Computed values

WC gives Mn2SiTeO7 in Cm (-1.6% biaxial strain in the (001) plane) a magnetic moment of 0.73 μ_B/atom.

LDA gives rock-salt CrN (remark: not the ground state) an electronic DOS in a window of about ±0.2 eV centered on the Fermi energy of 0.928 states/eV per atom, a Fermi-surface average of vF of 3.161 10⁵ m/s, a spin polarization near EF of 22.67 % and a max. atomic spin moment ms of 1.316 Bohr magnetons. In experiments on it, the ordered moment is 2.4 μB (for Cr, in the orthorhombic phase below the Néel point, by neutron diffraction).

r²SCAN predicts that Ag2ZnSnH8 in P3m1 has a density ρ of 3.800 g/cc, a mean nearest-neighbour (NN) spacing of 1.690 Å, a lattice constant a of 4.753 Å, a cell length c of 9.109 Å and a ⟨dNN⟩ (Sn site, 4-fold coordination) of 1.737 Å.

SevenNet-l3i5 (machine-learned potential) gives LiLaHfTiO6 in F-43m, #216 (remark: without LO-TO splitting) a highest optical phonon frequency at Γ of 867 cm⁻¹.